DFT results

Compound, Space group, Case, Functional, Remark, Result, measured
orthorhombic Cu1 Ga1 Zr1, Pnma, -, r²SCAN+rVV10, -, density of states N(E) averaged over approximately EF ± 0.4 eV 0.646 states/eV per atom, -
rhombohedral Bi1 Ga1 Te2, R3̄m, "S atom occupying a Te lattice site, 1 of 14 replaced", r2SCAN, doubtful, substitution energy -0.23 eV, -
beta-CsBiS₂, -, "(001) slab, slab thickness = 3.6 Å", HSE06, -, γ_surf 0.20 J/m², -
rhombohedral Ag1 Ba2 Cu1, R3m, -, PET-OMat-S (machine-learned potential), -, GH 6.75 GPa; E_VRH 16.51 GPa; c11 38.94 GPa; c12 15.32 GPa; c13 2.03 GPa; c33 6.87 GPa, -
PtCu3, I4/mmm, "(100) surface, 7.4 Å film", HSE06, -, density of states N(E) averaged over approximately EF ± 0.2 eV 0.234 states/eV per atom, -
monoclinic Br1 Cs1 Hg1 I2, P2₁/m, "(010) slab, slab thickness = 10.1 Å", PBEsol, -, γ_surf 0.07 J/m², -
tetragonal Ba2 Cu4 Sb3 Sn1, P4̄m2, "neutral interstitial B, 30 atoms/cell", r²SCAN+D3(BJ)-ATM, -, density of states N(E) averaged over approximately EF ± 0.4 eV 0.329 states/eV per atom, -
monoclinic Nb1 O4 Y1, P2/c, "(010) slab, slab thickness = 16.2 Å", BEEF-vdW, -, calculated Eg^dir 3.338 eV, "bulk Nb1 O4 Y1 (monoclinic fergusonite, C2/c): band gap = 4.55 eV (powder, UV-vis diffuse reflectance)"
tetragonal O4 Sn1 Zr1, I4₁/a, -, PBEsol, doubtful: the cell and its end members may not have kept one structure, "E_mix (ref. ZrO₂ and SnO₂, both P42/nmc) -15.72 meV/atom", -
rhombohedral C2 Nb1 Ta1 V1, R3m, "B atom occupying a C lattice site (next to 3 Ta and 3 V), 1 of 14 replaced", r2SCAN, -, substitution energy 0.12 eV, -
orthorhombic Cs1 Cu1 Np1 S3, Cmcm, "Co atom occupying a Cu lattice site, 1 of 6 replaced", r2SCAN, doubtful: it includes the strain energy of another functional's geometry, substitution energy 0.53 eV, -
MoPt3, Pmmm, "(110) surface, 6.8 Å film", r²SCAN+SOC, -, work function 5.37 eV, -